* Ge8 Pb1 Si3 (P3m1, no. 156), under 4 GPa: r²SCAN50 calculated Eg 1.75 eV
* Al2 Ga1 N3 (P3m1, no. 156), -2% uniaxial strain parallel to [0001]: r²SCAN0 calculated Eg 5.45 eV [measured: Al2 Ga1 N3 (alloy, P63mc): band gap = 4.87 eV (film, optical transmittance and reflectance)]
* ordered Sn0.5Si0.5O2 (Cmmm, no. 65), strained +4.5% in shear between [001] and [010]: DFT (LDA) calculated Eg 2.14 eV
* Mo1 Se3 Te1 V1 (P3m1, no. 156): HSE06+D3(BJ) calculated Eg 0.00 eV
* BaCa2PSb (P4mm): TASK calculated Eg 2.91 eV
* ordered Ga0.25Al0.75As (P3m1, no. 156), in the unit cell of InAl3As4: SCAN calculated Eg 1.17 eV [measured: unstrained Ga0.25Al0.75As (alloy, F-43m): band gap = 2.0 eV (300 K, indirect, Schottky barrier photoresponse)]
* InGa3PSb3 (P3m1), +2% uniaxial strain along [0001], other dimensions held: DFT-PBEsol calculated Eg 0.00 eV
* Br3 Ca1 Sb1 Sr2 (P4/mmm, no. 123): DFT (LDA) calculated Eg 1.31 eV
* As1 Cl1 S1 (P21/m, no. 11): DD-RSH-CAM calculated Eg 2.08 eV
* Ca2PI (R3m): DFT-HSE06 calculated Eg 2.51 eV
* Al4 Ga1 Zn1 (P4/mmm, no. 123): DFT-HSE06 calculated Eg 0.00 eV
* Al1 As1 In3 N2 P1 (P1, no. 1), -2% uniaxial strain parallel to [001]: DFT-HSE06 calculated Eg 0.95 eV